Computed values

Formula & Symmetry & Theory & Remark & Result & measured \\
\hline
MnSn2Te4 & R-3m & r2SCAN+rVV10 & the magnetic order is undecided & maximum local magnetic moment 4.20 Bohr magnetons; μ$_{0M}$ 0.00 T; Fermi-level spin polarization magnitude 0.00 %; E(lowest non-FM order) − E(FM) -4 meV per magnetic atom & - \\
orthorhombic Mn$_2$Co$_3$Ga & Cmmm & r2SCAN meta-GGA & - & maximum local magnetic moment 3.03 Bohr magnetons; μ$_{0M}$ 1.43 T; Fermi-level spin polarization magnitude 24 %; E(lowest non-FM order) − E(FM) 42 meV per magnetic atom & - \\
orthorhombic ScVO$_3$ & Pnma & HSE06 hybrid DFT & - & maximum local magnetic moment 1.51 Bohr magnetons; μ$_{0M}$ 0.00 T; E(lowest non-FM order) − E(FM) -2 meV per magnetic atom & - \\
hollandite-type Ti$_6$KO$_{12}$ & - & r2SCAN meta-GGA & the magnetic order is undecided & maximum local magnetic moment 0.13 Bohr magnetons; μ$_{0M}$ 0.05 T; Fermi-level spin polarization magnitude 97 % & - \\
trigonal Sr$_7$YAl$_{16}$Si$_{16}$O$_{64}$ & P$\bar{3}$ & r2SCAN meta-GGA & the magnetic order is undecided & maximum local magnetic moment 0.32 Bohr magnetons; μ$_{0M}$ 0.01 T; Fermi-level spin polarization magnitude 71 % & - \\
rhombohedral Ni$_7$Cu$_3$ & R$\bar{3}$m & DFT (PBEsol) & the magnetic order is undecided & maximum local magnetic moment 0.68 Bohr magnetons; μ$_{0M}$ 0.00 T; Fermi-level spin polarization magnitude 0.00 %; E(lowest non-FM order) − E(FM) -1 meV per magnetic atom & Cu0.3Ni0.7 (alloy): saturation magnetisation = 0.17 T (150 K, 23.4 nm thick film, at 4.5 kOe, polarized neutron reflectometry) \\
monoclinic Sr$_4$ZrRu$_3$O$_{12}$ & C2/m & r2SCAN meta-GGA & the magnetic order is undecided & maximum local magnetic moment 1.14 Bohr magnetons; μ$_{0M}$ 0.00 T & - \\
tetragonal CaMnGe & P4/nmm & r2SCAN meta-GGA & - & maximum local magnetic moment 3.91 Bohr magnetons; μ$_{0M}$ 0.00 T; E(lowest non-FM order) − E(FM) -320 meV per magnetic atom & ordered moment = 3.34 μB (powder, for Mn, neutron diffraction) \\
tetragonal SnV$_2$O$_6$ & P4$_2$/mnm & r2SCAN+rVV10 & - & maximum local magnetic moment 0.82 Bohr magnetons; μ$_{0M}$ 0.25 T; E(lowest non-FM order) − E(FM) 6 meV per magnetic atom & - \\
Mg32MnRh31Si32 & Cm & r2SCAN meta-GGA & the magnetic order is undecided & maximum local magnetic moment 2.91 Bohr magnetons; μ$_{0M}$ 0.02 T; Fermi-level spin polarization magnitude 1 % & - \\
monoclinic Mn$_5$O$_8$ & C2/m & r2SCAN+U+rVV10 & - & maximum local magnetic moment 4.09 Bohr magnetons; μ$_{0M}$ 0.00 T; E(lowest non-FM order) − E(FM) -3 meV per magnetic atom & ordered moment = 2.4 μB (for Mn, 9 K, neutron powder diffraction) \\
trigonal V$_2$Ru$_3$In & P$\bar{3}$m1 & r2SCAN meta-GGA & - & maximum local magnetic moment 0.62 Bohr magnetons; μ$_{0M}$ 0.13 T; Fermi-level spin polarization magnitude 95 %; E(lowest non-FM order) − E(FM) 7 meV per magnetic atom & - \\
Bi4MnFe3O12 & P1 & r2SCAN meta-GGA & - & maximum local magnetic moment 3.75 Bohr magnetons; μ$_{0M}$ 0.05 T; E(lowest non-FM order) − E(FM) -167 meV per magnetic atom & - \\
UPd2Al3 & P6/mmm & r2SCAN meta-GGA & - & maximum local magnetic moment 2.43 Bohr magnetons; μ$_{0M}$ 0.00 T; Fermi-level spin polarization magnitude 0.00 %; E(lowest non-FM order) − E(FM) -53 meV per magnetic atom & ordered moment = 0.85 μB (hexagonal, for U) \\
monoclinic Ba$_3$Ti$_4$O$_9$ & C2 & r2SCAN+U & - & maximum local magnetic moment 0.65 Bohr magnetons; μ$_{0M}$ 0.00 T; E(lowest non-FM order) − E(FM) -2 meV per magnetic atom & - \\
trigonal MnIn$_{36}$Te$_{18}$Se$_{17}$ & P3m1 & r2SCAN+rVV10 & - & maximum local magnetic moment 4.08 Bohr magnetons; μ$_{0M}$ 0.00 T; E(lowest non-FM order) − E(FM) -11 meV per magnetic atom & - \\
orthorhombic GdPtGa$_2$ & Cmcm & r2SCAN meta-GGA & the magnetic order is undecided & maximum local magnetic moment 7.09 Bohr magnetons; μ$_{0M}$ 1.13 T; Fermi-level spin polarization magnitude 25 %; E(lowest non-FM order) − E(FM) 0.0 meV per magnetic atom & - \\
orthorhombic Ti$_2$NbCo$_3$ & Imma & r2SCAN meta-GGA & - & maximum local magnetic moment 1.52 Bohr magnetons; μ$_{0M}$ 0.53 T; Fermi-level spin polarization magnitude 58 %; E(lowest non-FM order) − E(FM) 74 meV per magnetic atom & - \\
orthorhombic Gd$_3$CoGe$_2$ & Pnma & r2SCAN meta-GGA & - & maximum local magnetic moment 7.21 Bohr magnetons; μ$_{0M}$ 1.78 T; Fermi-level spin polarization magnitude 82 % & - \\
Sr8Al7 & P213 & r2SCAN meta-GGA & the magnetic order is undecided & maximum local magnetic moment 0.08 Bohr magnetons; μ$_{0M}$ 0.06 T; Fermi-level spin polarization magnitude 1 % & - \\
tetragonal FeCo$_3$Al$_2$ & P4/mmm & r2SCAN meta-GGA & - & maximum local magnetic moment 3.03 Bohr magnetons; μ$_{0M}$ 0.89 T; Fermi-level spin polarization magnitude 39 %; E(lowest non-FM order) − E(FM) 21 meV per magnetic atom & - \\
tetragonal Ni$_3$Ir & I4/mmm & r2SCAN meta-GGA & - & maximum local magnetic moment 0.86 Bohr magnetons; μ$_{0M}$ 0.77 T; Fermi-level spin polarization magnitude 50 %; E(lowest non-FM order) − E(FM) 37 meV per magnetic atom & - \\
CuIn8As7S32 & I-4 & r2SCAN+rVV10 & - & maximum local magnetic moment 0.32 Bohr magnetons; μ$_{0M}$ 0.00 T; E(lowest non-FM order) − E(FM) -2 meV per magnetic atom & - \\
NaGdW2O8 & I-4 & r2SCAN+U+rVV10 & the magnetic order is undecided & maximum local magnetic moment 6.89 Bohr magnetons; μ$_{0M}$ 0.54 T; E(lowest non-FM order) − E(FM) 0.0 meV per magnetic atom & - \\